| Formula | Symmetry | Case | Method | Remark | Result | experimental value |
|---|---|---|---|---|---|---|
| GaAl₂N₃(010) | Cc, No. 9 | slab thickness = 4.7 Å | rev-vdW-DF2 | - | calculated minimum direct energy gap 1.547 eV | GaAl2N3 (alloy, P63mc): band gap 4.87 eV (film, optical transmittance and reflectance) |
| MgZn₃Te₄ | P3m1, No. 156 | - | LDA | - | calculated minimum direct energy gap 1.218 eV | MgZn3Te4 (alloy, F-43m): band gap 2.4 eV (UV-vis-NIR transmittance) |
| Rb₄BeP₂(112̄0) | R3̄m, No. 166 | slab thickness = 14.4 Å | HSE06 | - | calculated minimum direct energy gap 0.950 eV | - |
| Rb2N3I | P4/mbm | (100) surface, 12.4 Å film | HISS | - | calculated minimum direct energy gap 5.400 eV | - |
| NaGeP(112̄0) | P6₃mc, No. 186 | slab thickness = 9.0 Å | PBEsol | - | calculated minimum direct energy gap 0.399 eV | - |
| NaO(010) | Immm, No. 71 | slab thickness = 9.7 Å | HISS | - | calculated minimum direct energy gap 3.860 eV | - |
| In₄AlP₅(100) | I4̄m2, No. 119 | slab thickness = 6.1 Å | PBEsol | - | calculated minimum direct energy gap 0.818 eV | Al0.2In0.8P (P63mc): band gap 1.8 eV (nanostructure, 300 K, broad cathodoluminescence peak assigned to the shell) |
| NaCdAs | F-43m | - | HISS | - | calculated minimum direct energy gap 0.523 eV; direction-averaged hole mass m_h (harmonic mean) 0.098 mₑ | - |
| SrO | - | (10-11) film, about 15 Å thick | HSE12 | - | calculated minimum direct energy gap 3.553 eV | - |
| TlZnCl₃(001) | C2/m, No. 12 | slab thickness = 4.9 Å | HSE06 | - | calculated minimum direct energy gap 5.388 eV | - |
| Cs₄TeHI | I4mm, No. 107 | - | HSEsol | - | calculated minimum direct energy gap 2.862 eV | - |
| Bi₃SbS₆(100) | Cmc2₁, No. 36 | slab thickness = 10.9 Å | sX-LDA | doubtful: the cells may differ in a second way, such as a distortion that only some of them made, so their differences needn't come from the stated change | calculated minimum direct energy gap 2.000 eV | - |